In2ZrCl6 (space group P-3m1) was studied in TM, where its formation energy equals -1.49 eV/atom.
HfGeSi2O8 (space group Immm) was studied in PBEsol (remark: without LO-TO splitting), where its highest zone-center phonon frequency equals 910 cm-1.
Within PBEsol, BiTiO3 (space group R-3c) (remark: without LO-TO splitting) is found to have a highest zone-center phonon frequency of 645 cm-1.
Within r2SCAN, MnFeCoSn (space group Pmmm) (on the lattice of MnCoRuSn) (remark: doubtful) is found to have a lowest optical phonon at the zone centre (negative if imaginary) of 38.91 cm⁻¹.
Within r2SCAN, MnTe (space group Cmc21) is found to have a volume of 31.5 Å³/atom. Measurements on MnTe (P63/mmc) find a volume of 25.08 Å³/atom (diffraction).
Within rVV10, Bi3InS6 (space group R3m) is found to have a formation energy of -0.53 eV/atom.
Within PET-MAD-S 1.6 (machine-learned potential), W3MoC4 (space group Cmm2) is found to have a formation energy of -0.21 eV/atom.
Within mBJ, LiSbTe2 (space group R-3m) is found to have a computed band gap of 1.03 eV.
BaCaLaNbO6 (space group I-4) was studied in BEEF-vdW (remark: doubtful), where its hole mass (harmonic mean over directions) equals 2.551 m_e.
Within Stillinger-Weber (force field), Cd3HgSeTe3 (space group R3m) is found to have a shear modulus (Hill average) of 20.21 GPa, a Young's modulus (Hill average) of 52.73 GPa, an elastic constant C11 of 74.25 GPa, an elastic constant C12 of 31.49 GPa, an elastic constant C13 of 29.11 GPa and an elastic constant C33 of 77.05 GPa.
BaGa2PbO6 (space group R-3) was studied in r²SCAN+rVV10 (remark: doubtful), where its hole mass (harmonic mean over directions) equals 1.992 m_e.
Ag2Al (space group I4/mmm) was studied in HSE06, where its formation energy equals -0.07 eV/atom.
Within PBEsol, WSi (space group P4/nmm) (-1% axial strain in the [100] direction) is found to have a density of states within about 0.2 eV of the Fermi level of 0.231 states/eV per atom, a mean Fermi velocity of 4.887 10⁵ m/s, an energy relative to the unstrained cell of 1.286 meV/atom and a uniaxial stress, positive in tension of -3.069 GPa.
HfZrTi2N4 (space group Pmm2) was studied in SCAN (remark: doubtful: it includes the strain energy of another functional's geometry), where its formation energy equals -1.81 eV/atom.
MgZrMn4 (space group F-43m) was studied in HSE06, where its computed band gap equals 0.00 eV.
YHfAg (space group P21/m) was studied in PET-MAD-S 1.6 (machine-learned potential), where its highest zone-centre vibration of the computed cell equals 177.4 cm⁻¹.
Within rVV10, Sr2MnI6 (space group P-31m) is found to have a bulk modulus of 16 GPa.
Within LDA, SnPbSi2CGe3 (space group Cm) (remark: doubtful: it includes the strain energy of another functional's geometry) is found to have a formation energy of 0.37 eV/atom.
Within r2SCAN, Nb5Pt (space group Cmmm) is found to have a formation energy of -0.27 eV/atom.
Within optB88-vdW, Ba6ZrS8 (space group Fm-3m) is found to have a formation energy of -2.26 eV/atom.
IrCoZnGa (space group F-43m) was studied in PBEsol, where its lowest optical phonon at the zone centre (negative if imaginary) equals 170.2 cm⁻¹.
Within r2SCAN, ScNbMoGa (space group P4mm) (remark: without LO-TO splitting) is found to have a highest zone-center phonon frequency of 270 cm-1.
Mg3Cd3Se2Te4 (space group P3m1) (+1% biaxial strain in the (0001) plane, other dimensions held) was studied in r2SCAN, where its mean distance to the nearest neighbour equals 2.732 Å, its shortest distance from Te to its first shell of neighbours equals 2.793 Å and its longest distance from Te to its first shell of neighbours equals 2.856 Å.
InGa4AlNSb5 (space group Cm) was studied in r2SCAN, where its density equals 5.481 g/cm³, its mean distance to the nearest neighbour equals 2.434 Å, its lattice constant a equals 21.65 Å, its lattice constant b equals 4.222 Å, its lattice constant c equals 7.326 Å and its β of the conventional cell equals 109.3 °.
Cs3F2Br (space group P-3m1) (under biaxial strain of -4.5% in the (10-10) plane) was studied in HSE06+BSE, where its binding energy of the lowest direct exciton equals 0.792 eV, its energy of the lowest bright exciton equals 4.780 eV and its refractive index at 589 nm with excitons equals 1.720.
Within r2SCAN, MnRhTe (space group F-43m) is found to have a net magnetic moment of 1.37 μB/atom.
Within r²SCAN+D3(BJ), tellurium disulfide (space group P-3m1) (under biaxial strain of -3% in the (0001) plane) is found to have an energy relative to the unstrained cell of 18.09 meV/atom and a mean in-plane stress, positive in tension of -4.103 GPa.
Within MACE-MPA-0 (machine-learned potential), Na3VS3Se (space group R3m) is found to have a volume of 40.7 Å³/atom.
Cs2PbGeBr6 (space group R-3) (at 3 GPa) was studied in SevenNet-l3i5 (machine-learned potential), where its volume equals 34.3 Å³/atom.
Within HSE06+D3(BJ), Y2In2Se5S (space group Cm) (-4.5% uniaxial strain along [001]) is found to have a volume of 26.5 Å³/atom.
Within HSE06, NaIn2ClBr2 (space group I4/mmm) is found to have a computed band gap of 2.45 eV.
Within PBEsol, Zn5CdTe6 (space group P31m) is found to have a volume of 28.9 Å³/atom.